Compound  Symmetry  Case  Functional  Remark  Result  expt.
rhombohedral Mg₅Zn₂O₇  R3̄m  -  rigid-ion Morse (force field)  -  bulk modulus B_0 174 GPa  -
wurtzite cadmium selenide  -  -  PET-OMat-S (machine-learned potential)  -  average volume per atom 29.9 A^3/atom  volume 28.05 Å³/atom (diffraction)
monoclinic W₄SSe₇  Pm  +3.6% shear strain between [010] and [001]  GFN1-xTB (tight binding)  -  m_h* (harmonic average over directions) 0.798 m_e; energy difference ΔE with respect to the unstrained lattice 1.205 meV/atom; shear stress 0.543 GPa  -
α-nickel monosulfide  P6₃/mmc  +2% biaxial strain in the (0001) plane, other dimensions held  PBEsol  -  density of states N(E) averaged over approximately E_F ± 0.2 eV 0.660 states/eV per atom; average band velocity magnitude at E_F 3.589 10⁵ m/s; energy difference ΔE with respect to the unstrained lattice 10.57 meV/atom; mean in-plane stress σ_∥ (positive = tensile) 6.563 GPa  -
orthorhombic Ta₂Mo  Fmmm  -  PET-OMAD-S (machine-learned potential)  -  G_Hill 44.58 GPa; Hill Young's modulus E_H 124.4 GPa; Hill-averaged Poisson ratio 0.395; longitudinal acoustic velocity (polycrystalline average) 4.131 km/s; aggregate shear-wave velocity V_S 1.719 km/s; θ_D from the mean sound velocity 226.1 K  -
orthorhombic zirconium germanate  Cmmm  -  PBEsol  without LO-TO splitting  highest phonon wavenumber at q = 0 (without LO–TO splitting) 781 cm⁻¹  ZrGeO4 (I41/a): highest zone-centre phonon 802 cm⁻¹ (powder, Raman spectroscopy)
In4TeSe2S  -  sheet  LDA  -  m_h* (harmonic average over directions) 0.252 m_e  -
monoclinic AgIn  C2/m  +1.5% biaxial strain in the (001) plane  LDA  without LO-TO splitting  highest phonon wavenumber at q = 0 (without LO–TO splitting) 169 cm⁻¹  -
tetragonal YPbPS  P4/mmm  -1.5% biaxial strain in the (001) plane  r2SCAN+rVV10  -  average volume per atom 23.6 A^3/atom  -
orthorhombic titanium monosilicide  Cmmm  -  PBEsol  -  lattice constant a 3.625 Å; unit cell dimension b 4.116 Å; unit-cell edge length c 3.794 Å; volumetric mass density 4.456 g/cm3; average nearest-neighbor distance ⟨d_NN⟩ 2.624 Å  TiSi (orthorhombic, Pnma): density 4.32 g/cm³ (theoretical density)
BiI  Pm-3m  -  r2SCAN+D3(BJ)  doubtful: it includes the strain energy of another functional's geometry  energy relative to the C2/m phase 644.5 meV/atom  -
beta-MgPd₃  -  -  r2SCAN+rVV10  -  density of states N(E) averaged over approximately E_F ± 0.2 eV 0.895 states/eV per atom; average band velocity magnitude at E_F 3.322 10⁵ m/s  -